[HSE] B1 yttrium(III) nitride(1 1 0), slab thickness = 8.6 Å: IP = 3.03 eV
[GGA-PBE] ordered Ge0.5Si0.5O2 in No. 31, N-for-O substitution (NO) (next to 1 Ge and 2 Si), 12.5% N doping: M_tot per cell = 1 Bohr magnetons, maximum local spin moment = 0.549 Bohr magnetons
[GGA-PBE] CdPb3Sn2S6 in No. 6: density ρ = 6.299 g/cm³, a-axis lattice constant = 7.199 Å, b = 4.164 Å, c = 10.23 Å, β (conventional cell) = 90.21 °, average bond length from Pb to its 6 closest atoms = 2.989 Å
[GGA-PBEsol] gallia in No. 160: average ε∞ = 4.381, long-wavelength refractive index n∞ averaged over polarisation directions = 2.093 [experiment: Ga2O3 (C2/m): refractive index 1.93; Ga2O3 (β, C2/m): electronic permittivity 3.6]
[rev-vdW-DF2] GeBiSbTe4 in R3m: me* = 0.12 m_e
[GGA-PBEsol] LiSi2N3(1 1 0) in No. 36, slab thickness = 13.8 Å: specific surface energy = 1.81 J/m²
[GGA-PBE] NaLaSn2O6 in No. 38: a-axis lattice constant = 8.257 Å, b = 5.748 Å, c = 5.749 Å, density ρ = 6.028 g/cm³, mean distance to the closest neighbouring atom = 2.197 Å, average bond length from Na to its 12 closest atoms = 3.018 Å
[GGA-PBEsol] 2H-copper(I) aluminate(11-20), slab thickness = 4.3 Å: mean distance to the closest neighbouring atom = 1.799 Å, z_max − z_min of the slab's atomic positions = 2.922 Å, minimum distance between any two atoms = 1.759 Å
[PET-MAD-S 1.6 (machine-learned potential)] Li2Mg in Cmcm, (100) surface, 12.2 Å film: specific surface energy = 0.59 J/m²
[r2SCAN+rVV10] CsCrS2 in No. 166: maximum local spin moment = 2.881 Bohr magnetons
[GGA-PBE] Si2GeN4 in No. 1, In-for-Ge substitution (InGe) (site 2 of 4), 1 in every 4 substituted (remark: doubtful): ΔE_sub = 3.26 eV
[PET-OMAD-S+D3(BJ) (machine-learned potential)] Zn2NCl in No. 160, two-dimensional structure, 2-layer-thick film: cleavage energy = 0.49 J/m²
[GGA-PBE] fluorite-type lutetium dihydride(1 1 0) in No. 225, slab thickness = 8.8 Å (remark: doubtful: it includes the strain energy of another functional's geometry): specific surface energy = 1.25 J/m²
[GGA-PBEsol] Fe2VN3 in No. 156, neutral C interstitial (C_i), 24-atom simulation cell (remark: doubtful): displacement d_max of the most displaced host atom = 0.651 Å
[PBEsol+D3] Ga3PAs2 in I-4m2, (100) surface, 5.9 Å film: specific surface energy = 0.96 J/m²
[DFT-LDA] indium(II) sulfide in No. 187: calculated smallest direct gap = 0.503 eV [experiment: InS (orthorhombic, Pnnm): smallest direct gap 2.58 eV (single crystal, 10 K, optical absorption)]
[GGA-PBEsol] hexagonal close-packed zinc metal(0001), slab thickness = 21.6 Å (remark: doubtful): specific surface energy = 0.53 J/m² [experiment: surface energy 0.575 J/m² (hcp, single crystal, (0001) face, cleavage)]
[GGA-PBE] Mg2Pt3O8 in No. 166: calculated band gap Eg = 1.78 eV
[DFT-LDA] Si3Ge5 in P-43m: K0 = 83 GPa
[GGA-PBEsol] Zr4AuP(1 0 1) in No. 124, slab thickness = 4.1 Å: D(E) averaged from about 0.2 eV below to about 0.2 eV above EF = 1.051 states/eV per atom
[GGA-PBE] Li2Mn3NbO8 in C2/m, neutral O vacancy (next to 1 Li and 3 Mn), 28-atom cell: average nearest-neighbor outward relaxation at the defect site = 0.216 Å, displacement d_max of the most displaced host atom = 0.684 Å
[PW91] MgTiCu2 in No. 123, Ta-for-Ti substitution (TaTi), 25% Ta doping: D(E) averaged from about 0.4 eV below to about 0.4 eV above EF = 0.703 states/eV per atom, degree of spin polarisation around EF = 4.29 %, M_tot per cell = 1.337 Bohr magnetons, maximum local spin moment = 0.396 Bohr magnetons
[DFT-LDA] VSeTe in P-3m1, sheet, 2 layers: work function Φ = 5.08 eV
[HSE06@PBE] MoSeTe in No. 160, two-dimensional structure, 2-layer-thick film: calculated band gap Eg = 1.16 eV
[GGA-PBEsol] disilicon dinitride oxide in No. 36, neutral Si-site vacancy (VSi), 30-atom simulation cell: M_tot per cell = 4.001 Bohr magnetons
[r2SCAN+rVV10] NiCo2Si6 in No. 71: D(E) averaged from about 0.4 eV below to about 0.4 eV above EF = 0.214 states/eV per atom
[HSE] carbon in No. 227: calculated band gap Eg = 5.32 eV [experiment: band gap 5.4 eV (diamond, 300 K)]
[GGA-PBEsol] ordered Si1.5Ge1.5N4 in No. 6, neutral N-site vacancy (VN) (site 5 of 8), 28-atom simulation cell (remark: doubtful): M_tot per cell = 0.299 Bohr magnetons, maximum local spin moment = 0.029 Bohr magnetons
[PET-MAD-S 1.6+D3(BJ) (machine-learned potential)] tetragonal AGS(1 1 0), slab thickness = 4.1 Å: specific surface energy = 0.54 J/m²
[SevenNet-l3i5 (machine-learned potential)] GeSc2S4(1 0 0) in No. 119, slab thickness = 7.8 Å: specific surface energy = 0.29 J/m²
[r²SCAN] Ga4AlIn3P8 in No. 6 (remark: doubtful: it includes the strain energy of another functional's geometry): E_f = -0.47 eV atom⁻¹
[RPBE] CuPt-ordered InGaAs2 in R3m, (11-20) surface, 6.2 Å film (remark: doubtful: it includes the strain energy of another functional's geometry): specific surface energy = 0.40 J/m²